{"compound": "monoclinic ordered Sb2S1.5Se1.5", "space_group": "P2/m, monoclinic", "method": "r2SCAN", "theoretical band gap [eV]": 0.25, "observed": "Sb2S1.5Se1.5 (alloy, Pnma): band gap 1.33 eV (nanostructure, optical absorption)"}
{"compound": "tetragonal RuHfSr2O6", "space_group": "I4/m, tetragonal", "system": "+2% biaxial strain in the (001) plane, other dimensions held", "method": "PBEsol", "density of states within about 0.2 eV of the Fermi energy [states/eV per atom]": 0.277, "degree of spin polarisation around EF [%]": -93.61, "max. atomic spin moment ms [μB]": 1.390, "ΔE vs. the undeformed cell [meV/atom]": 11.78, "mean in-plane stress (negative in compression) [GPa]": 7.374}
{"compound": "orthorhombic SbNbO4", "space_group": "Cmmm, orthorhombic", "system": "at 12 GPa", "method": "PBE", "volume [A^3/atom]": 13.0, "observed": "SbNbO4 (Pna21) at ambient pressure: volume 13.47 Å³/atom (diffraction)"}
{"compound": "trigonal Sn2AgCo", "space_group": "P-3m1, trigonal", "method": "MACE-MPA-0 (machine-learned potential)", "Hill-averaged shear modulus GH [GPa]": 32.90, "polycrystalline Young's modulus (Hill) [GPa]": 86.18, "elastic constant C11 [GPa]": 112.2, "elastic constant C12 [GPa]": 55.13, "elastic constant C13 [GPa]": 51.84, "elastic constant C33 [GPa]": 139.5}
{"compound": "SrCaPb2O6", "space_group": "P4/mmm", "system": "on the lattice of SrCaZr2O6", "method": "PBEsol", "mean distance to the closest neighbouring atom [Å]": 2.222, "average nearest-neighbor distance at the 6-coordinate Pb site [Å]": 2.057}
{"compound": "Ti2N2O", "space_group": "Cmc21", "system": "-1.5% biaxial strain in the (010) plane", "method": "GLLB-SC", "remark": "doubtful", "directionally averaged hole effective mass (harmonic mean) [m_0]": 2.316}
{"compound": "tolbachite (CuCl2)", "space_group": "C2/m, monoclinic", "system": "+4.5% shear strain between [100] and [010]", "method": "PBEsol", "magnetic moment [μB per atom]": 0.00}
{"compound": "orthorhombic ordered AlAs0.5Sb0.5", "space_group": "Pmn21, orthorhombic", "system": "on the lattice of Ga2AsSb", "method": "PBEsol", "B0 [GPa]": 66}
{"compound": "monoclinic VRb4SbO5", "space_group": "Cm, monoclinic", "method": "r2SCAN", "max. atomic spin moment ms [μB]": 0.000}
{"compound": "orthorhombic CoFeLu2C2", "space_group": "Pmmm, orthorhombic", "method": "r2SCAN", "degree of spin polarisation around EF [%]": -7.13, "max. atomic spin moment ms [μB]": 1.503}
{"compound": "orthorhombic BiPO4", "space_group": "Cmcm, orthorhombic", "method": "PBE0@PBE", "theoretical minimum direct energy gap [eV]": 6.259}
{"compound": "orthorhombic As3N5", "space_group": "Imm2, orthorhombic", "method": "r2SCAN", "directionally averaged hole effective mass (harmonic mean) [m_0]": 1.388}
{"compound": "rhombohedral SnCd2Pb2S5", "space_group": "R3m, rhombohedral", "method": "TPSS", "directionally averaged hole effective mass (harmonic mean) [m_0]": 0.353}
{"compound": "trigonal Cd2SrCO", "space_group": "P3m1, trigonal", "method": "PBEsol", "theoretical density [g/cm^3]": 6.511, "mean distance to the closest neighbouring atom [Å]": 2.388, "a-axis lattice constant [Å]": 3.848, "c lattice constant [Å]": 6.769, "mean distance between the Cd site and its first-shell neighbors [Å]": 2.267}
{"compound": "LiMnAu2", "space_group": "Fm-3m", "system": "at 2 GPa", "method": "RPBE", "density of states within about 0.2 eV of the Fermi energy [states/eV per atom]": 0.478, "average Fermi velocity [10⁵ m/s]": 7.386, "degree of spin polarisation around EF [%]": -38.80, "max. atomic spin moment ms [μB]": 3.864}
{"compound": "In2GaAs3", "space_group": "Cm", "method": "MACE-MPA-0 (machine-learned potential)", "volume [A^3/atom]": 27.8}